[MS2] Hf3TaS3Se5 (Pm), 2D sheet, 1-layer: workfunction = 5.20 eV
[vdW-DF-cx] NiSnO2Cl2 (Pmm2): maximum local spin moment = 1.523 Bohr magnetons
[WC] RbZrFeAs2 (I-4m2), (100) surface, 8.4 Å film (remark: doubtful: it includes the strain energy of another functional's geometry): γ_surf = 1.00 J/m2
[HSE06@PBE] rutile SnO2 (P42/mnm), (110) surface, 10.1 Å film: calculated bandgap = 2.17 eV; vs observed: bulk SnO2 (P42/mnm): band gap = 3.6 eV (bulk)
[PET-OMat-S (machine-learned potential)] Sn6C5Ge (P3m1), Ga_Sn (site 2 of 6), 1 out of 18: ΔE_sub = -1.22 eV
[r2SCAN+rVV10] Bi4Sb4S6Te5Se (Pm) (remark: doubtful: it includes the strain energy of another functional's geometry): energy of mixing ΔE_mix (reference states: Bi2Sb2S3Te3 and Bi2Sb2S3Se3, both in space group R3m) = -4.085 meV/atom
[GW (G0W0@PBE)] InAlO3 (R32): calculated bandgap = 4.29 eV
[PBEsol] ordered Sn1.5Ge0.5C (11-20) (P3m1), 7.5 Å thick layer: γ_surf = 0.88 J/m2
[PBE] ZrWC (P3m1): near-Fermi-level density of states (DOS, window half-width ≈ 0.2 eV) = 0.516 states/eV per atom, avg. Fermi velocity vF = 2.052 10⁵ m/s, G_Hill = 81.62 GPa, Young's modulus E in the Hill approximation = 217.8 GPa, elastic constant C11 = 379.4 GPa, elastic constant C12 = 145.2 GPa
[PBEsol] SiO2 (I-4m2), neutral O vacancy (site 2 of 3), 30-atom cell: avg. 1NN radial relaxation around the defect (+ outward, − inward) = -0.177 Å, largest displacement magnitude among host-lattice atoms = 0.203 Å
[HSE06@PBE] magnesium oxide (MgO) (I4/mmm), (001) biaxial strain, ε∥ = -1.2%: calculated largest spacing between adjacent energy levels near the Fermi level = 6.371 eV, calculated energy separation between the highest filled and lowest empty states = 6.371 eV; vs observed: unstrained MgO (Fm-3m): band gap = 7.8 eV
[CHGNet 0.3.0 (machine-learned potential)] gold (Au): volume = 18.1 Å³ per atom; vs observed: volume = 16.88 Å³/atom (293 K, diffraction)
[PBEsol] CoB (Pnma): E_form = -0.47 eV atom⁻¹
[vdW-DF-cx] GeSiO4 (C2221), (110) surface, 5.0 Å film (remark: doubtful: it includes the strain energy of another functional's geometry): γ_surf = 0.69 J/m2
[PBEsol] ordered PtGe0.5Si0.5 (010) (P21/m), 3.6 Å thick layer: average nearest-neighbour interatomic distance = 2.427 Å, geometric slab thickness excluding atomic radii = 2.991 Å, smallest interatomic separation = 2.392 Å
[PBEsol] MoPt2 (010) (Immm), 7.9 Å thick layer: near-Fermi-level density of states (DOS, window half-width ≈ 0.2 eV) = 0.984 states/eV per atom
[LDA] C49-titanium disilicide: near-Fermi-level density of states (DOS, window half-width ≈ 0.4 eV) = 0.281 states/eV per atom
[PBEsol] PtPdSi2 (100) (Pmn21), 7.1 Å thick layer: γ_surf = 1.68 J/m2
[vdW-DF] ordered Mg0.25Zn0.75O (11-20) (P3m1), 8.1 Å thick layer: valence band maximum below the vacuum level = 5.74 eV
[PBEsol] MgCdZn2O4 (P1): a-axis length = 3.303 Å, length of lattice vector b = 5.737 Å, c-axis lattice parameter = 5.753 Å, ρ_calc = 5.356 g cm⁻³, average nearest-neighbour interatomic distance = 1.995 Å, mean Cd–neighbor distance (4 nearest neighbors) = 2.174 Å
[HSE06@PBE] InGa2AlP4 (R3m): calculated largest spacing between adjacent energy levels near the Fermi level = 1.740 eV, calculated energy separation between the highest filled and lowest empty states = 1.740 eV
[PBE+D3] Sb2Te3 (Pnma), sheet, 1 layer: CBM depth below vacuum = 4.19 eV
[LDA+U] calcite-type chromium borate: maximum local spin moment = 2.490 Bohr magnetons
[HSE06] Hg2Zn3S4Se (Imm2), (010) surface, 4.0 Å film: CBM depth below vacuum = 3.34 eV
[PBE] Zn2ZrTiO6 (C2/m): average electron effective mass = 1.24 m_e
[WC] silver (Ag), neutral V_Ag, 27 atoms/cell (remark: doubtful): near-Fermi-level density of states (DOS, window half-width ≈ 0.4 eV) = 0.332 states/eV per atom
[PBEsol] CdBiO2Br (P21/m): E_form = -1.20 eV atom⁻¹
[PBEsol] In2GaSb3 (Imm2), (010) surface, 20.3 Å film: calculated lowest direct bandgap = 0.177 eV
[PBEsol] B20 cobalt monogermanide (P213), Zn_Ge, 1 out of 16: ΔE_sub = 0.44 eV
[PBE+D3] CaMg2I6 (C2/m), sheet, 1 layer: CBM depth below vacuum = 2.77 eV
[PBEsol] ordered Hf0.25Zr0.75O2 (P-4m2), Y_Zr (site 2 of 2), 1 out of 12: ΔE_sub = 2.28 eV
[HSE06@PBE] GaInO3 (R-3): calculated bandgap = 3.37 eV; vs observed: GaInO3 (β-Ga2O3 type, C2/m): band gap = 3.3 eV (approximate)